Ag3TlZrS4 (P-43m)
functional: RS-DDH
calculated band gap: 3.15 eV

GeH3Cl (Cmc2_1)
functional: vdW-DF
volume: 17.8 Å³/atom

C8H7BrO2 (P-1), P = 2 GPa
functional: r2SCAN+D3(BJ)
longest distance from C to its first shell of neighbours: 1.462 Å
change in volume: -11.00 %

Cu3CoTi4 (I4mm)
functional: r2SCAN meta-GGA
lattice constant a: 4.311 Å
lattice constant c: 11.92 Å
density: 6.615 g/cm³
mean distance to the nearest neighbour: 2.523 Å
shortest distance from Co to its first shell of neighbours: 2.498 Å
longest distance from Co to its first shell of neighbours: 3.054 Å

HgBa2Se2F2 (P-4m2)
functional: SevenNet-0+D3(BJ) (machine-learned potential)
elastic constant C44: 24.02 GPa
Poisson's ratio (Hill average): 0.314
longitudinal speed of sound in a polycrystal: 3.289 km/s
transverse speed of sound in a polycrystal: 1.714 km/s
elastic Debye temperature: 195.4 K

PbAlFe14 (Cmmm), fixed Fe14AlGe cell
functional: DFT (PBEsol)
density of states within about 0.4 eV of the Fermi level: 0.968 states/eV per atom
spin polarisation near the Fermi level: 8.65 %
shear modulus (Hill average): 101.5 GPa
Young's modulus (Hill average): 264.3 GPa
largest spin moment on one atom: 2.268 μB
Poisson's ratio (Hill average): 0.302

C2H3As (Cmc21)
functional: rVV10
calculated smallest direct gap: 2.526 eV

Fe4CoPd3 (P4/mmm)
functional: PBEsol+DMFT
largest lasting moment of a d shell in the paramagnet: 2.730 μB
largest instantaneous moment of a d shell: 2.890 μB

A15 PdV3 (Pm-3n), +1.12% shear, axes [001] and [110]
functional: r2SCAN+D3(BJ)
density of states within about 0.2 eV of the Fermi level: 1.491 states/eV per atom
energy relative to the unstrained cell: 0.368 meV/atom
shear stress: 0.809 GPa

W3Se3S2Te (Cm), +6.75% shear, axes [100] and [010]
functional: r2SCAN+D3(BJ)
hole mass (harmonic mean over directions): 0.796 m_e
median energy of the optical transitions: 4.181 eV
energy relative to the unstrained cell: 23.51 meV/atom
shear stress: 5.410 GPa

Co6FeMn5 (Cmmm)
functional: r2SCAN meta-GGA
volume: 11.5 Å³/atom

BaLiZnAl (R3m)
functional: SevenNet-0 (machine-learned potential)
formation energy: -0.24 eV/atom

Sn2TiZr2Se10 (P3m1), -2.4% uniaxial strain parallel to [1-100]
functional: rev-vdW-DF2
calculated band gap: 0.00 eV

GeS2 (P42/nmc), +1% uniaxial strain along [001]
functional: r2SCAN0
calculated smallest direct gap: 3.591 eV

InZnAuSe3 (Cm)
functional: PBEsol0
calculated band gap: 0.67 eV

Zr6O2N (P-31m)
functional: r2SCAN meta-GGA
density: 6.756 g/cm³
mean distance to the nearest neighbour: 2.292 Å
lattice constant a: 5.699 Å
lattice constant c: 5.184 Å
mean distance from the O site to its 6 nearest neighbours: 2.315 Å

BiBaAsO6 (P312)
functional: mTASK
calculated smallest direct gap: 2.903 eV

Na3VTe4 (P-43m)
functional: r2SCAN+SOC
calculated smallest direct gap: 1.329 eV

SnTa2ZrSe8 (P2/m), +1% uniaxial strain parallel to [010]
functional: SCAN
calculated band gap: 0.00 eV

WNb2TaC4 (R3m), ordered R3m structure with 10% unlike-atom pairs
functional: DFT (PBEsol)
remark: doubtful
energy relative to the R3m order with 20% unlike pairs: 10.56 meV/atom

ZnTe (P6_3/mmc), P = 6 GPa
functional: HSE06 hybrid DFT
volume: 26.0 Å³/atom
measured: ZnTe (F-43m) at ambient pressure: volume 28.08 Å³/atom (diffraction)

Al3GaN4 (C2/m)
functional: r2SCAN meta-GGA
mean electron effective mass: 0.40 m_e

Bi4CaSrBa2Ag4 (C2/m)
functional: SevenNet-0 (machine-learned potential)
remark: without LO-TO splitting
highest zone-center phonon frequency: 121 cm-1

Ga2Hg2Sr (P4/nmm)
functional: revTPSS
density of states within about 0.2 eV of the Fermi level: 0.364 states/eV per atom